First-principles data

Task: estimate the HISS+SOC result for LuRuZn₄ [F4̄3m].
Answer: atomic volume 15.1 Å3/atom

Q: What does mBJ give for gamma-Ge₃N₄ (-1.6% isotropic strain within the (110) plane)?
A: The E_onset (α = 10 μm⁻¹) is 5.417 eV, the 589 nm reflectivity is 15.58 %, the refractive index at 589 nm is 2.304, the k (589 nm) is 0.000, the refractive index at 193 nm is 2.959 and the k (193 nm) is 0.503.
Measurements on unstrained Ge3N4 (Fd-3m) find a refractive index of 2.4 (Brillouin scattering combined with laser ultrasonics).

Q: What does MS1 give for BaPbAl4S8 [P422] (+3% biaxial strain in the (100) plane, other dimensions held)?
A: The calculated minimum direct energy gap is 3.420 eV.

Task: estimate the PBEsol result for ordered Ta₂.₅Nb₀.₅S₄ [Pm].
Answer: density of states N(E) averaged over approximately EF ± 0.4 eV 0.365 states/eV per atom